Formula  Symmetry  System  Theory  Remark  Result  experimental value
WMoS2Se2  P-6m2  -  GFN1-xTB (tight binding)  without LO-TO splitting  highest-frequency Γ mode without LO–TO splitting 436 1/cm  -
NiHI  P63/mmc  on the lattice of VHI  LDA  -  computed bandgap 0.00 eV  -
CdZnSn2O6  R3  R3 order with 100% unlike pairs  PBE  -  relative energy vs. the R3 ordering with 46% heteroatomic pairs 12.78 meV atom⁻¹  -
zirconium disilicide  Fddd, no. 70  +1.5% equibiaxial strain in (001)  PET-OMAD-S (machine-learned potential)  -  cell volume per atom 16.6 A^3/atom  unstrained ZrSi2 (Cmcm): volume 16.71 Å³/atom (diffraction)
Pb₂Sc₂Se₅  P3̄m1, no. 164  -  LDA  without LO-TO splitting  highest-frequency Γ mode without LO–TO splitting 263 1/cm  -
Sr₂HfNbO₆  P4/mmm, no. 123  -  r²SCAN  -  mass density 6.668 g cm⁻³; mean NN distance 2.197 Å; unit-cell parameter a 4.070 Å; lattice constant c 8.157 Å; average nearest-neighbor distance at the 6-coordinate Hf site 2.043 Å  -
Ag₃Cu₃Sn₂  Pm, no. 6  ε_[010] = +0.75%, uniaxial  PET-OMAD-S (machine-learned potential)  -  energy relative to the unstrained structure 0.128 meV atom⁻¹; uniaxial normal stress (compression negative) 0.419 GPa  -
WMoIr2Co4  Amm2  +3.6% shear strain between [001] and [100]  PBEsol  -  magnetization M 0.18 Bohr magnetons per atom  -
Ni₃Sn₂Bi₂  C2/m, no. 12  +1.5% equibiaxial strain in (001)  r²SCAN  -  cell volume per atom 19.6 A^3/atom  -
MgInAlO₄  Imma, no. 74  ε_[001] = -1%, uniaxial  SevenNet-0+D3(BJ) (machine-learned potential)  -  energy relative to the unstrained structure 0.471 meV atom⁻¹; uniaxial normal stress (compression negative) -1.312 GPa  -
In₂GaP₃  P3m1, no. 156  -1% equibiaxial strain in (0001)  HSE06@PBE  -  computed bandgap 1.18 eV  -
B₅NP₄  Cm, no. 8  ε = -3% along [010], all other strain components zero  PET-OMat-S (machine-learned potential)  -  energy relative to the unstrained structure 11.73 meV atom⁻¹; uniaxial normal stress (compression negative) -12.33 GPa  -
Ti2W5  Fmmm  -  BLYP  -  electronic DOS in a window of about ±0.2 eV centered on the Fermi energy 0.902 states/eV per atom  -
Au₂GaAl₃  Pmmm, no. 47  -  PBEsol  -  electronic DOS in a window of about ±0.2 eV centered on the Fermi energy 0.388 states/eV per atom  -
B₃Al₂Sb₅  R3m, no. 160  pressure: 1.5 GPa  PET-OMat-S (machine-learned potential)  -  cell volume per atom 22.3 A^3/atom  -
MoReSe₄  P6̄m2, no. 187  -  PBE+D3(BJ)  -  unit-cell parameter a 3.262 Å; lattice constant c 12.64 Å; mass density 8.528 g cm⁻³; mean NN distance 2.527 Å  -